[PBEsol] perovskite KZnF3 in Pm-3m: volume per atom = 13.3 Å³ per atom [measured: volume = 13.29 Å³/atom (diffraction)]
[HSE06] ZnCuTi2 in I4/mmm: formation energy = -0.03 eV/atom
[PBEsol] Al8Ni3Co in Pm-3m: DOS within ~0.4 eV of EF = 0.512 states/eV per atom, highest Γ-point phonon frequency of the simulation cell = 336.7 1/cm
[MACE-MPA-0 (machine-learned potential)] Ti3TaC2 in P-3m1: G_Hill = 61.15 GPa, isotropic Young's modulus in the Voigt–Reuss–Hill (VRH) scheme = 163.3 GPa, elastic tensor component C11 = 339.7 GPa, elastic tensor component C12 = 93.29 GPa, elastic tensor component C13 = 83.01 GPa, elastic tensor component C33 = 296.1 GPa
[r²SCAN] AuLaSO2 in P21, -3.6% (001) biaxial strain: strain energy Es = 15.84 meV/atom, avg. in-plane stress (+ = tension) = -3.573 GPa
[PBEsol] ilmenite-type MgGeO3 in R-3, -1% uniaxial strain along [0001]: frequency of the lowest Γ-point optical mode (negative values denote imaginary frequencies) = 199.1 1/cm, relative permittivity εr (electronic contribution, averaged over directions) = 3.677, zero-frequency electronic refractive index (directional average) = 1.917, birefringence (ne − no) = -0.097 [measured: unstrained MgGeO3 (phase not stated): refractive index = 1.755 (at 589 nm, middle principal value)]
[PBEsol] Al3Ga2Sb2As3 in Cm (remark: doubtful): relative permittivity εr (electronic contribution, averaged over directions) = 12.34, zero-frequency electronic refractive index (directional average) = 3.512
[PBEsol] InPdRuMg in F-43m, -0.8% (111) biaxial strain: volume per atom = 15.6 Å³ per atom
[WC] In3HfZr2 in P4/mmm: volume per atom = 21.3 Å³ per atom
[PBEsol] Gd2AsN in P4/mmm: magnetic moment = 3.49 μB per atom
[DSH] BiAuS2 in R-3m, +0.75% (0001) biaxial strain: calculated electronic band gap = 1.49 eV
[r2SCAN+rVV10] InRu3Ti2 in P4/mmm: volume per atom = 14.9 Å³ per atom
[DD-RSH-CAM] orthorhombic BeSiN2 in Pna21: calculated electronic band gap = 7.62 eV
[LDA] CdCa2Se3 in Immm: calculated Eg^dir = 0.197 eV
[r²SCAN] ScIn6GaN8 in P3m1: formation energy = -0.36 eV/atom
[DD-RSH-CAM] rhombohedral double perovskite BiBa2SbO6: calculated electronic band gap = 3.72 eV
[r²SCAN] Ga4Ca2Sr in Immm, +2.4% (001) biaxial strain (remark: doubtful: the k-mesh, or the interpolation on it, may be too coarse; without LO-TO splitting): highest phonon wavenumber at q = 0 (without LO–TO splitting) = 207 1/cm
[PET-MAD-S 1.6 (machine-learned potential)] ordered Cd0.5Hg0.5Se in R3m: frequency of the lowest Γ-point optical mode (negative values denote imaginary frequencies) = 18.82 1/cm
[HSE06] Pd5Mg in Cmmm, at a pressure of 3 GPa: calculated electronic band gap = 0.00 eV
[HISS] Sn2Ge2Te5Se3 in P1 (remark: doubtful: it relaxed to a cell whose proportions differ from the given one's by over 8%): effective mass of electrons = 0.17 mₑ
[LDA] Mg3Ca5Si4 in P-43m: formation energy = -0.39 eV/atom
[LDA] Pt3MgSe8 in R-3m (remark: doubtful: it includes the strain energy of another functional's geometry): formation energy = -0.39 eV/atom
[PBEsol] Cs4I3F in Pm-3m: formation energy = -1.81 eV/atom
[mBJ] Al4C2SSe in I-4: calculated electronic band gap = 2.38 eV
[PBEsol+D3] ZnSb2Se in R3m: formation energy = -0.14 eV/atom
[r2SCAN+rVV10] MnWNbTa in Imm2: DOS within ~0.4 eV of EF = 0.621 states/eV per atom
[r²SCAN] CaZn3Al in I4mm, at 2 GPa: DOS within ~0.2 eV of EF = 0.381 states/eV per atom
[DD-RSH-CAM] GaIn2F5 in I4mm, +2% strain applied along the [110] axis: calculated Eg^dir = 4.785 eV
[MS-B86bl] Ni2HfSi2 in I4/mmm, -2% strain applied along the [001] axis: volume per atom = 13.3 Å³ per atom
[PBEsol] TiNb2SiC4 in P3m1: elastic tensor component C33 = 187.2 GPa, elastic tensor component C44 = 59.10 GPa, VRH Poisson's ratio = 0.381, aggregate compressional wave velocity VP = 7.073 km/s, polycrystalline transverse sound velocity = 3.107 km/s, θD from elastic constants = 447.7 K
[LDA] WPtCaO6 in P312: frequency of the lowest Γ-point optical mode (negative values denote imaginary frequencies) = 105.5 1/cm, relative permittivity εr (electronic contribution, averaged over directions) = 5.585, zero-frequency electronic refractive index (directional average) = 2.363, birefringence (ne − no) = -0.604
[PET-OMAD-S+D3(BJ) (machine-learned potential)] PbMgSSe in C2/m: formation energy = -0.98 eV/atom